First-principles data

formula, space group, system, observed, functional, remark, result
trigonal B6P5N, P31m, -, -, MACE-MPA-0+D3(BJ) (machine-learned potential), -, volume 10.8 Å³ per atom
cubic Rh-Al compound RhAl3, Pm-3m, -2% uniaxial strain along [111], -, GGA-PBEsol, -, volume 14.2 Å³ per atom
cubic lanthanum boride (LaB6), Pm-3m, -, -, GGA-PBE, -, density of states within about 0.2 eV of the Fermi level 0.129 states/eV per atom
Cs2LiVS4, Fddd, +1.2% uniaxial strain along [010], unstrained Cs2LiVS4 (Fddd): volume = 29.98 Å³/atom (diffraction), MACE-MPA-0 (machine-learned potential), -, volume 33.2 Å³ per atom
rhombohedral barium aluminum tin oxide (BaAl2SnO6), R32, at 3 GPa, -, GGA-PBE, -, lattice constant a 5.379 Å; lattice constant c 13.47 Å; density 5.994 g/cm³; mean distance to the nearest neighbour 2.011 Å; shortest distance from Sn to its first shell of neighbours 2.072 Å; longest distance from Sn to its first shell of neighbours 2.072 Å
rhombohedral Ta-Mo-Co compound Ta2MoCo9, R-3m, -0.8% uniaxial strain along [0001], -, PET-OMat-S (machine-learned potential), -, volume 11.8 Å³ per atom
α-PbF2, Pnma, -, "PbF2 (cubic, Fm-3m): band gap = 5.0 eV", PBE0@PBE, -, calculated smallest direct gap 6.552 eV
hexagonal TiSiO4, P-6m2, -, -, GGA-PBE, doubtful, hole mass (harmonic mean over directions) 1.707 m_e
W2Ti2Si3Ge, Pmm2, "+2% biaxial strain in the (010) plane, other dimensions held", -, GGA-PBEsol, -, calculated band gap 0.00 eV
monoclinic iridium nickel tantalum silicide (Ir2Ni6TaSi3), Pm, -, -, r²SCAN, -, density 11.52 g/cm³; mean distance to the nearest neighbour 2.349 Å; lattice constant a 5.203 Å; lattice constant b 3.746 Å; lattice constant c 7.417 Å; β of the conventional cell 92.31 °
rhombohedral Si3C, R3m, -, -, PBE+D3(BJ), -, volume 14.2 Å³ per atom
Sb4SeTe5, C2/m, -1% uniaxial strain along [100], -, LDA, -, "energy relative to the unstrained cell 0.399 meV/atom; uniaxial stress, positive in tension -0.411 GPa"